We ran revPBE on an atomically thin sheet of ordered AsSbSe0.5TeS1.5 (remark: doubtful) and found that its conduction band minimum below the vacuum level is 5.0 eV.
When O substituting for N in a sheet of BN (1 in 16) is calculated with PBEsol (remark: doubtful), the E_vac − EF is 1.4 eV.
We ran MACE-MPA-0+D3(BJ) (machine-learned potential) on a neutral In vacancy (site 3 of 4) in In4TeSe2S [P3m1] (32-atom cell, from the pure elements) and found that its ΔEf is 2.4 eV.
We ran r2SCAN on the ordered Ge0.25Si0.75 (001) surface [P2/m, #10] (H-capped slab of thickness 13.4 Å) and found that its IP is 4.6 eV.
When the (100) surface of AgIn [C2/m] (7.3 Å film) is calculated with vdW-DF-C09 (remark: doubtful), the near-Fermi-level density of states (DOS, window half-width ≈ 0.2 eV) is 0.432 states/eV per atom.
When O8SnTiZr2 [I-4m2, #119] is calculated with r2SCAN (remark: doubtful: it includes the strain energy of another functional's geometry), the enthalpy of formation is -3.0 eV/atom.
When GePbSi2Sn2 [P3m1, #156] is calculated with WC, the theoretical electronic band gap is 0.0 eV.
We ran HSE06 on the (111) surface of CaF2 [Fm-3m] (12.5 Å film) and found that its theoretical minimum direct band gap is 8.791 eV. In the lab, bulk CaF2 (Fm-3m) shows a smallest direct gap of 12.1 eV (far-UV reflectance).
When Se at the S position in a sheet of tantalum(IV) sulfide (on 1 of 24 sublattice sites) is calculated with PBE, the E_vac − EF is 5.1 eV.
We ran PBEsol on the FeMnNi2 (110) surface [Pmmm, #47] (t_film = 6.0 Å) (remark: not the ground state) and found that its near-Fermi-level density of states (DOS, window half-width ≈ 0.2 eV) is 1.186 states/eV per atom, its spin polarization near the Fermi level is -23.07 % and its largest local magnetic moment (spin contribution) is 3.426 μ_B.
We ran r2SCAN on tetragonal potassium niobium oxide and found that its volume is 13 Å3/atom. In the lab, it shows a volume of 12.98 Å³/atom (diffraction).
We ran PBE+D3(BJ) on Pb substituting for Ga in GaSbTe3 [R3m] (14.3% Pb) and found that its near-Fermi-level density of states (DOS, window half-width ≈ 0.4 eV) is 0.387 states/eV per atom.